Simulation summary

compound & space group & case & theory & remark & result & measured \\
\hline
Ca1 Fe2 Ni3 & P6/mmm, no. 191 & neutral Ni vacancy, vs. pure elements, 36 atoms/cell & r²SCAN & - & formation energy 1.94 eV & - \\
Al4 Pd3 Sr2 Zn1 & P-4m2, no. 115 & - & GGA-PBEsol & - & mean atomic volume 19.8 Å^3/atom & - \\
perovskite YRuO$_{3}$ & - & - & HSE & doubtful & calculated E$_{g}$ 1.24 eV & band gap = 0.07 eV (temperature dependence of resistivity) \\
Pt1 Se6 Sn2 & P-31m, no. 162 & - & optB88-vdW & - & second-order elastic constant C$_{13}$ 17.05 GPa; second-order elastic constant C$_{33}$ 25.64 GPa; second-order elastic constant C$_{44}$ 7.36 GPa; Poisson's ratio (Voigt–Reuss–Hill average) 0.268 & - \\
Al2 Cu3 Ti5 & P3m1, no. 156 & neutral Al-on-Cu antisite defect (site 2 of 3), supercell size: 40 atoms & r²SCAN & - & mean outward relaxation of the nearest neighbours around the defect 0.042 Å; maximum displacement of a host atom from its unrelaxed position 0.124 Å & - \\
half-Heusler TiPtGe & - & substitutional vanadium on the Ge site, 25% V substitution & DFT-LDA & doubtful: the moment doesn't fit the electron count, so bands are partly filled on this k-mesh & total magnetization of the cell 1.559 μB; maximum local spin moment 1.837 μB & - \\
ordered Mg$_{0.25}$Cd$_{0.25}$Zn$_{0.5}$Te & P3m1, no. 156 & substitutional Se on the Te site (next to 4 Zn), site fraction 1/16 & PET-OMat-S (machine-learned potential) & - & substitutional energy -0.20 eV & - \\
Cl1 S1 Sc1 & Pmmn, no. 59 & sheet, N = 2 layers & HSE06+D3 & - & electron affinity χ 4.20 eV & - \\